First-principles data

Bi₄S₃Te₃ (space group Cm) was studied in DFT (LDA), where its theoretical largest Eg near the Fermi energy equals 0.287 eV and its theoretical E_LUMO − E_HOMO equals 0.287 eV. In experiments on Bi2Te1.5S1.5 (alloy, R-3m), the band gap is 0.2 eV (ARPES at 10-80 K).

An Al_Si center in Si (1 in 32) was studied in SevenNet-l3i5 (machine-learned potential), where its substitution energy equals 0.25 eV.

A neutral V_S center in SrCaSTe (space group R3m) (28-atom cell, from the pure elements) was studied in r²SCAN+D4 (remark: doubtful: it includes the strain energy of another functional's geometry), where its defect formation enthalpy ΔHf equals 5.43 eV.

Mn₂FeSn (space group Ama2) was studied in DFT (LDA), where its mean density of states in a window of roughly ±0.2 eV centred on EF equals 0.850 states/eV per atom, its near-EF spin polarization equals 29.01 % and its largest single-site spin moment (m_max) equals 1.666 μB.

a (100)-oriented Fe₂Ni₃ surface (space group C2/m) (3.6 Å film) was studied in DFT-PBEsol, where its mean density of states in a window of roughly ±0.2 eV centred on EF equals 1.181 states/eV per atom, its near-EF spin polarization equals -70.87 % and its largest single-site spin moment (m_max) equals 2.852 μB.

a (110)-oriented FeCu surface (space group P4/mmm) (7.0 Å film) was studied in DFT-PBE, where its net spin moment equals 1.41 μ_B/atom.

Pt₄SSe₆Te (space group P3m1) was studied in PBE+D3(BJ), where its a-axis length equals 3.787 angstrom and its lattice constant c equals 19.27 angstrom.

Within DFT (LDA), a (100)-oriented Pb₂SSe surface (space group Pmn2₁) (4.3 Å film) is found to have a theoretical lowest direct bandgap of 1.617 eV. In experiments on bulk PbS0.5Se0.5 (alloy, Fm-3m), the band gap is 0.33 eV (300 K).

Within WC, rock-salt LuS (space group Fm-3m) is found to have a theoretical band gap of 0.00 eV.

Within SevenNet-l3i5 (machine-learned potential), a neutral V_C center (site 1 of 3) in Zr₂W₂C₃ (space group R3m) (28-atom cell, from the pure elements) is found to have a defect formation enthalpy ΔHf of 1.44 eV.

VCrTe3 (space group R-3) was studied in revPBE, where its mean density of states in a window of roughly ±0.4 eV centred on EF equals 0.695 states/eV per atom, its near-EF spin polarization equals 81.93 % and its largest single-site spin moment (m_max) equals 2.988 μB.

a (001)-oriented α-cristobalite SiO₂ surface (space group P4₁2₁2) (8.8 Å film) was studied in DFT (LDA) (remark: doubtful: it includes the strain energy of another functional's geometry), where its surface energy γ equals 2.14 J/m^2. Experiment gives SiO2 (phase not stated) a mean surface energy of 0.287 J/m² (surface free energy in vacuo).

a (100)-oriented Nb₂VN₃ surface (space group Pmn2₁) (5.8 Å film) was studied in DFT-PBEsol (remark: doubtful: it includes the strain energy of another functional's geometry), where its surface energy γ equals 3.24 J/m^2.

A Sb_Ge center in GeSiO₄ (space group P4̄2₁m) (1 in 4) was studied in WC (remark: doubtful: it includes the strain energy of another functional's geometry), where its substitution energy equals 3.36 eV.

Within PBE+D3(BJ), a neutral S interstitial in Mo3ReS4Te4 (space group Pm) (24-atom cell) is found to have a mean density of states in a window of roughly ±0.4 eV centred on EF of 0.219 states/eV per atom.

Within DFT (LDA), a two-dimensional crystal of Fe₂SSe (space group P4mm) (2 layers) (remark: doubtful) is found to have an electron work function of 5.06 eV.

a (010)-oriented TaW surface (space group Cmmm) (6.9 Å film) was studied in WC (remark: doubtful: it includes the strain energy of another functional's geometry), where its surface energy γ equals 3.09 J/m^2.

Ge₃C (space group P3m1) was studied in DFT-PBEsol, where its a-axis length equals 3.589 angstrom and its lattice constant c equals 6.133 angstrom.

Within DFT-PBE, Sr₃Zr₃Mg₂ (space group P4̄m2) is found to have a mean density of states in a window of roughly ±0.4 eV centred on EF of 1.310 states/eV per atom.

a (110)-oriented ZrPtSi surface (space group F4̄3m) (6.5 Å film) was studied in DFT (LDA), where its electron work function equals 3.83 eV.

A neutral V_In center (next to 3 As and 1 P) in In₂GaPAs₂ (space group Cm) (36-atom cell, from the pure elements) was studied in r²SCAN+D4 (remark: doubtful: it includes the strain energy of another functional's geometry), where its defect formation enthalpy ΔHf equals 4.01 eV.

Within DFT-PBEsol, La₂NiO₄ (space group Fmmm) is found to have a mean atomic volume of 13.9 Å³/atom. Experimentally, La2NiO4 (Cmce) has a volume of 13.39 Å³/atom (diffraction).

Within HSE06@PBE, a (112̄0)-oriented CuPt-ordered In₂PAs surface (6.3 Å film) is found to have a theoretical lowest direct bandgap of 1.385 eV.

a (101̄1)-oriented In₄Te₃ surface (space group R3̄m) (7.4 Å film) was studied in PET-OMAD-S (machine-learned potential), where its surface energy γ equals 0.38 J/m^2.